Task: estimate the DFT (r2SCAN) result for Cd2HgSeTe2 (space group I-4m2) (remark: without LO-TO splitting).
Answer: highest phonon wavenumber at q = 0 (without LO–TO splitting) 162 1/cm

Q: What does DFT-PBE give for rhombohedral yttrium orthoaluminate (space group R-3c) (+3% biaxial strain in the (0001) plane, other dimensions held) (remark: without LO-TO splitting)?
A: The highest phonon wavenumber at q = 0 (without LO–TO splitting) is 670 1/cm.

Task: estimate the MACE-MPA-0 (machine-learned potential) result for tetragonal PbAl₂HfO₆ (space group P4/mmm) (remark: without LO-TO splitting).
Answer: highest phonon wavenumber at q = 0 (without LO–TO splitting) 841 1/cm

Q: What does vdW-DF-cx give for cubic BaMgGe (space group F-43m) (remark: without LO-TO splitting)?
A: The highest phonon wavenumber at q = 0 (without LO–TO splitting) is 190 1/cm.

Task: estimate the MACE-MPA-0+D3(BJ) (machine-learned potential) result for SnGeSi2O8 (space group P2/m) (remark: without LO-TO splitting).
Answer: highest phonon wavenumber at q = 0 (without LO–TO splitting) 875 1/cm

Q: What does SevenNet-0 (machine-learned potential) give for trigonal Cr₂MnSb₃ (space group P-3m1) (remark: without LO-TO splitting)?
A: The highest phonon wavenumber at q = 0 (without LO–TO splitting) is 251 1/cm.

Task: estimate the PET-MAD-S 1.6 (machine-learned potential) result for orthorhombic Zr₃GeO₈ (space group Pmmm) (remark: without LO-TO splitting).
Answer: highest phonon wavenumber at q = 0 (without LO–TO splitting) 845 1/cm

Q: What does MACE-MPA-0+D3(BJ) (machine-learned potential) give for monoclinic GaAlSe₃ (space group C2/m) (remark: without LO-TO splitting)?
A: The highest phonon wavenumber at q = 0 (without LO–TO splitting) is 297 1/cm.

Task: estimate the SevenNet-0 (machine-learned potential) result for GaBP2 (space group R3m) (remark: without LO-TO splitting).
Answer: highest phonon wavenumber at q = 0 (without LO–TO splitting) 595 1/cm

Q: What does DFT-PBE give for WMoO6 (space group Pmm2) (remark: without LO-TO splitting)?
A: The highest phonon wavenumber at q = 0 (without LO–TO splitting) is 935 1/cm.

Q: What does DFT (r2SCAN) give for tetragonal sodium iron arsenide (space group P4/nmm) (remark: doubtful; without LO-TO splitting)?
A: The highest phonon wavenumber at q = 0 (without LO–TO splitting) is 308 1/cm.
Experiment gives it a highest zone-centre phonon of 281 cm⁻¹ (single crystal, polarised Raman scattering).

Task: estimate the PET-OMAD-S+D3(BJ) (machine-learned potential) result for orthorhombic Sr₃CaSe₄ (space group Cmmm) (-1.6% biaxial strain in the (001) plane) (remark: without LO-TO splitting).
Answer: highest phonon wavenumber at q = 0 (without LO–TO splitting) 208 1/cm

Q: What does DFT-PBEsol give for trigonal InAlSb₂ (space group P3m1) (on the lattice of InGaSb2) (remark: without LO-TO splitting)?
A: The highest phonon wavenumber at q = 0 (without LO–TO splitting) is 307 1/cm.

Task: estimate the DFT-PBE result for Ba2AlNbO6 (space group Fm-3m) (remark: without LO-TO splitting).
Answer: highest phonon wavenumber at q = 0 (without LO–TO splitting) 720 1/cm

Q: What does RPBE give for rock salt indium phosphide (space group Fm-3m) (remark: without LO-TO splitting)?
A: The highest phonon wavenumber at q = 0 (without LO–TO splitting) is 139 1/cm.
Experimentally, InP (zinc blende (B3), F-43m) has a highest zone-centre phonon of 306.9 cm⁻¹ (confocal micro-Raman).

Task: estimate the r²SCAN+D3(BJ) result for trigonal ZrSnSe₄ (space group P-3m1) (remark: without LO-TO splitting).
Answer: highest phonon wavenumber at q = 0 (without LO–TO splitting) 263 1/cm

Q: What does PET-OMAD-S (machine-learned potential) give for orthorhombic In₄Al₂Sb₃As₃ (space group Pmm2) (remark: without LO-TO splitting)?
A: The highest phonon wavenumber at q = 0 (without LO–TO splitting) is 325 1/cm.

Q: What does MACE-MPA-0 (machine-learned potential) give for hexagonal BiCu (space group P6₃/mmc) (remark: without LO-TO splitting)?
A: The highest phonon wavenumber at q = 0 (without LO–TO splitting) is 164 1/cm.

Task: estimate the PET-OMat-S (machine-learned potential) result for cubic V₃Al₂N (space group P4₁32) (remark: without LO-TO splitting).
Answer: highest phonon wavenumber at q = 0 (without LO–TO splitting) 577 1/cm

Task: estimate the DFT-PBE result for TaSiC2 (space group P3m1) (remark: without LO-TO splitting).
Answer: highest phonon wavenumber at q = 0 (without LO–TO splitting) 835 1/cm

Q: What does optB86b-vdW give for β′-AuZn (remark: without LO-TO splitting)?
A: The highest phonon wavenumber at q = 0 (without LO–TO splitting) is 137 1/cm.

Task: estimate the DFT-PBEsol result for cubic MgIr₂Al (space group Fm-3m) (remark: without LO-TO splitting).
Answer: highest phonon wavenumber at q = 0 (without LO–TO splitting) 368 1/cm

Q: What does SevenNet-l3i5+D3(BJ) (machine-learned potential) give for monoclinic Y₂GeSiO₇ (space group Cm) (remark: without LO-TO splitting)?
A: The highest phonon wavenumber at q = 0 (without LO–TO splitting) is 992 1/cm.

Task: estimate the SevenNet-0 (machine-learned potential) result for NbWV2O8 (space group Cmm2) (remark: doubtful: it relaxed to a cell whose proportions differ from the given one's by over 8%; without LO-TO splitting).
Answer: highest phonon wavenumber at q = 0 (without LO–TO splitting) 811 1/cm

Q: What does PET-OMAD-S (machine-learned potential) give for Ca6Sb3Br2Cl (space group P31m) (remark: without LO-TO splitting)?
A: The highest phonon wavenumber at q = 0 (without LO–TO splitting) is 223 1/cm.

Q: What does DFT-PBEsol give for SOD-magnesium oxide (remark: without LO-TO splitting)?
A: The highest phonon wavenumber at q = 0 (without LO–TO splitting) is 686 1/cm.
When MgO (rocksalt, Fm-3m) is measured, the highest zone-centre phonon is 396.5 cm⁻¹ (single crystal, 295 K, infrared reflectance).

Q: What does PET-OMat-S (machine-learned potential) give for rhombohedral Mg₂CdZn₅Se₈ (space group R3m) (remark: without LO-TO splitting)?
A: The highest phonon wavenumber at q = 0 (without LO–TO splitting) is 312 1/cm.

Q: What does DFT (LDA) give for trigonal MgMnTe₂ (space group P-3m1) (remark: not the ground state; doubtful; without LO-TO splitting)?
A: The highest phonon wavenumber at q = 0 (without LO–TO splitting) is 271 1/cm.

Task: estimate the PET-OMAD-S (machine-learned potential) result for strontium carbide-I (remark: without LO-TO splitting).
Answer: highest phonon wavenumber at q = 0 (without LO–TO splitting) 1856 1/cm
When it is measured, the highest zone-centre phonon is 1847 cm⁻¹ (powder, Raman).

Q: What does DFT-PBEsol give for orthorhombic Pd₃Cu (space group Pmmm) (remark: without LO-TO splitting)?
A: The highest phonon wavenumber at q = 0 (without LO–TO splitting) is 235 1/cm.

Task: estimate the PBE+D3(BJ)-ATM result for osbornite (titanium nitride) (+0.75% biaxial strain in the (001) plane) (remark: without LO-TO splitting).
Answer: highest phonon wavenumber at q = 0 (without LO–TO splitting) 539 1/cm

Task: estimate the PET-OMat-S (machine-learned potential) result for rhombohedral Hg₅STe₄ (space group R3m) (remark: without LO-TO splitting).
Answer: highest phonon wavenumber at q = 0 (without LO–TO splitting) 222 1/cm